Computed values

Q: What does r²SCAN+D3(BJ) give for SiBr4 (space group P21/c) (+0.5% biaxial strain in the (100) plane)?
A: The hole mass (harmonic mean over directions) is 2.425 m_e, the energy relative to the unstrained cell is 0.037 meV/atom and the mean in-plane stress, positive in tension is 0.080 GPa.

Task: estimate the r²SCAN result for ordered NbMoGe1.5Si2.5 (space group Amm2).
Answer: formation energy -0.31 eV per atom

Task: estimate the vdW-DF-cx result for In2ScYN4 (space group Cm) (+3% shear strain between [001] and [010]) (remark: doubtful).
Answer: hole mass (harmonic mean over directions) 0.564 m_e

Q: What does SevenNet-l3i5+D3(BJ) (machine-learned potential) give for Hf2N2O (space group P2/c)?
A: The volume is 12.4 Å³ per atom.

Q: What does r²SCAN give for Li2LuCl5 (space group I4/m)?
A: The electron effective mass is 1.09 electron masses.

Q: What does LDA give for Cd4RbAs3 (space group R-3m) (+2% biaxial strain in the (0001) plane) (remark: doubtful)?
A: The density of states within about 0.2 eV of the Fermi level is 0.051 states/eV per atom.

Q: What does PBEsol+D3 give for ordered GaTe0.5Se0.5 (space group P-6m2) (remark: doubtful: the gap is so narrow that the bands may be crossed or inverted)?
A: The computed band gap is 0.13 eV.
Experiment gives GaTe0.5Se0.5 (alloy, monoclinic, C2/m) a band gap of 1.8 eV (nanostructure, photoluminescence).

Q: What does r²SCAN give for ordered Zn0.5Cd0.5Ga0.5Al1.5O4 (space group R3m) (+1.5% biaxial strain in the (0001) plane, other dimensions held)?
A: The computed smallest direct gap is 3.393 eV.